DFT results

## Ni₂PtCoSi₄ in Pm, uniaxially strained by +1% along [001]
GFN1-xTB (tight binding) results
remark: doubtful: it relaxed to a cell whose proportions differ from the given one's by over 8%
E_strain: 0.444 meV/atom
applied uniaxial stress (σ > 0 for tension): 0.930 GPa

## Al₂SbAs in Ima2
PBEsol results
V/N: 26.0 Å³ per atom

## rock-salt SnSe in Fm-3m
PBE results
bulk modulus K: 49 GPa
experiment: SnSe (alpha-SnSe, GeS type, orthorhombic Pnma): bulk modulus = 31.1 GPa (synchrotron powder XRD in DAC)

## TiSTe in P3m1
r2SCAN+rVV10 results
electronic DOS in a window of about ±0.2 eV centered on the Fermi energy: 0.426 states/eV per atom

## Mo₃WZrHf in R3m
PET-OMat-S (machine-learned potential) results
formation enthalpy: -0.14 eV per atom

## V₂TaNbSi₄ in Pmmm
PBE results
remark: doubtful: it includes the strain energy of another functional's geometry
formation enthalpy: -0.27 eV per atom

## SnSi3 in P3m1, +3.6% uniaxial strain along [1-100], other dimensions held
LDA results
E_strain: 13.15 meV/atom
applied uniaxial stress (σ > 0 for tension): 5.112 GPa

## Ti₂CaSrO₆ in P4/mmm
PBEsol+U results
calculated direct band gap: 2.535 eV

## TiS₂ (titanium disulfide) in P3̄m1, -3% equibiaxial strain in (0001)
GFN1-xTB (tight binding) results
remark: doubtful: it relaxed to a cell whose proportions differ from the given one's by over 8%
electronic DOS in a window of about ±0.2 eV centered on the Fermi energy: 0.266 states/eV per atom
mean Fermi velocity ⟨vF⟩: 1.100 10⁵ m/s
E_strain: 12.45 meV/atom
average in-plane stress (σxx + σyy)/2 (tensile > 0): -4.225 GPa

## Sn₃Y in Fm3̄m, with the lattice vectors of YCd₃
PBEsol results
electronic DOS in a window of about ±0.2 eV centered on the Fermi energy: 0.735 states/eV per atom
C11: 26.32 GPa
C12: 176.0 GPa
C44: 16.55 GPa

## HfZrO₄ in I4̄m2
HSE06 results
calculated E_gap: 5.67 eV

## HfSnSe4 in P-3m1, +1.6% biaxial strain in the (0001) plane, other dimensions held
HSE06@PBE results
calculated E_gap: 0.98 eV